With DFT-LDA, we obtain for tetragonal Sr₂MnCoO₆ (space group P4/mmm) (-3% uniaxial deformation along [110]) a net magnetization of 0.47 μ_B/atom.
Calculations on Ca2CdSnCl8 (space group P4mm) with PET-MAD-S 1.6+D3(BJ) (machine-learned potential) yield a heat of formation of -1.84 eV/atom.
Calculations on cubic Tl₂TeCl₆ (space group Fm3̄m) (ε_biax = +1.5% in the (001) plane) with DFT-LDA (remark: doubtful) yield a reciprocal of the direction-averaged inverse hole effective mass of 2.130 m0.
With DFT (PBE), we obtain for orthorhombic WV₃O₈ (space group Cmmm) a net magnetization of 0.41 μ_B/atom.
Calculations on monoclinic ScGa₂Y₃N₆ (space group Cm) with DFT (PBEsol) yield a lowest zone-centre optic mode frequency (negative when imaginary) of 95.73 1/cm and a one-third of the trace of the high-frequency dielectric tensor of 6.827.
Calculations on hexagonal NdAuCd (space group P6₃/mmc) with MACE-MPA-0 (machine-learned potential) yield an average volume per atom of 24.5 Å³/atom.
Measurements on Li2AuBi (F-43m) at ambient pressure find a volume of 18.38 Å³/atom (diffraction). Calculations on cubic Li₂AuBi (space group F4̄3m) (2.5 GPa) with DFT (PBEsol) yield an average volume per atom of 18.0 Å³/atom.
Calculations on orthorhombic Sc₂In₂YN₅ (space group Imm2) with SevenNet-0 (machine-learned potential) yield a bulk modulus of 174 GPa.
With DFT (PBE), we obtain for SnSSe (space group P63mc) a theoretical direct band gap of 0.912 eV.
In experiments on unstrained Ba2YNbO6 (Fm-3m), the highest zone-centre phonon is 806 cm⁻¹ (powder, Raman). Calculations on Ba2YNbO6 (space group Fm-3m) (+0.5% biaxial strain in the (111) plane) with r2SCAN meta-GGA (remark: without LO-TO splitting) yield a highest Γ-point phonon frequency of 801 1/cm.
Calculations on orthorhombic Ca₂LaTaO₆ (space group Pmm2) with DFT (PBE) yield an effective mass of electrons of 0.60 m0.
Calculations on Mn3Co6Ga2Si (space group P-3m1) with DFT-LDA yield a net magnetization of 1.09 μ_B/atom.
Calculations on rhombohedral Sc₂InGaO₆ (space group R3) (-1.5% uniaxial deformation along [11̄00]) with DFT (PBEsol) yield a lowest zone-centre optic mode frequency (negative when imaginary) of 148.7 1/cm, a one-third of the trace of the high-frequency dielectric tensor of 4.756 and a long-wavelength refractive index n∞ averaged over polarisation directions of 2.181.
Calculations on tetragonal IrCoNiSi₆ (space group I4mm) (12 GPa) with DFT (PBE) yield a DOS within ~0.2 eV of EF of 0.278 states/eV per atom.
With PET-OMat-S (machine-learned potential), we obtain for rhombohedral Cs₂Zn₃ZrF₁₂ (space group R3̄m) a bulk modulus of 38 GPa.
With DFT (PBE), we obtain for antifluorite Li2Se (space group Fm-3m) (+0.5% biaxial strain in the (110) plane) a static εr of 8.3.